Simulation summary

CuTaS3 (Pnma), +2.4% biaxial strain in the (001) plane, other dimensions held by DFT (PBEsol) → theoretical band gap Eg 0.47 eV; vs observed: CuTaS3 (Pnma): optical gap 1.0 eV (roughly, at an unstated temperature, by diffuse reflectance, on a powder)
2H-SnS2, -1.2% [1-100] uniaxial strain by PBE+D3 → mean atomic volume 23.2 Å3/atom
Sc2Nb2CN3 (R-3m) by DFT (PBEsol) → mean density of states in a window of roughly ±0.2 eV centred on EF 0.327 states/eV per atom
orthorhombic LaInO3, (001) in-plane biaxial strain of -1% by DFT (PBE) → lattice constant a 5.951 angstrom, unit-cell parameter b 8.263 angstrom, cell length c 5.826 angstrom, ρ 6.995 g/cc, average distance from each atom to its closest neighbor 2.229 angstrom, d_min(In–first shell) 2.188 angstrom; vs observed: LaInO3 (Pnma): a = 5.92, b = 8.2, c = 5.71 Å (polycrystal, 95% dense, powder X-ray diffraction, on the paper's own axes)